Calculated properties

Formula  Symmetry  Case  Method  Remark  Result  measured
InAgO  Cmme  -  LDA  doubtful: it includes the strain energy of another functional's geometry  formation energy from the elements -0.39 eV per atom  -
orthorhombic ZnSiN2  Pna21  +1.5% uniaxial strain along [010]  PBE  -  cell volume per atom 10.6 Å3/atom  -
MoSeTe  P-3m1  -  GW (G₀W₀@PBE)  doubtful  theoretical bandgap energy 0.74 eV  -
Al2Pb  Fm-3m  -  PET-OMat-S (machine-learned potential)  -  cell volume per atom 27.6 Å3/atom  -
Hf3Se4Te2  P-3m1  -  rev-vdW-DF2  -  cell volume per atom 26.5 Å3/atom  -
GeSi2  P3m1  [0001] axis strained uniaxially by -1%  PW91  -  direction-averaged hole mass mh (harmonic mean) 0.179 m_0; E_strain 1.127 meV/atom; uniaxial normal stress (compression negative) -1.643 GPa  -
LaLuAl2O6  R32  -  PW91  -  effective mass of electrons 1.78 m_0  -
Ge3C  P-4m2  -  PBE  -  cell length a 3.644 angstrom; length of lattice vector c 5.295 angstrom; calculated density 5.430 g cm⁻³; average nearest-neighbor distance ⟨dNN⟩ 2.191 angstrom; shortest C–neighbor distance in the first coordination shell 2.123 angstrom; longest C–neighbour distance in the first coordination sphere 2.123 angstrom  -
CdInGe  F-43m  -  PBEsol  -  calculated density 6.850 g cm⁻³; average nearest-neighbor distance ⟨dNN⟩ 2.869 angstrom; cell length a 6.625 angstrom; ⟨dNN⟩ (Cd site, 4-fold coordination) 2.869 angstrom  -
monoclinic GaAlO3  C2/m  under biaxial strain of -1% in the (001) plane  PBEsol  -  direction-averaged hole mass mh (harmonic mean) 3.362 m_0; E_strain 2.526 meV/atom; average in-plane stress (tensile positive) -3.639 GPa  -
AgAl3  P4/mmm  -  EAM (force field)  -  lowest zone-center optical phonon frequency (negative if imaginary) 95.28 1/cm  -
cubic diamond (carbon)  -  -  LDA  -  cell volume per atom 5.5 Å3/atom  volume = 5.67 Å³/atom (303 K, diffraction)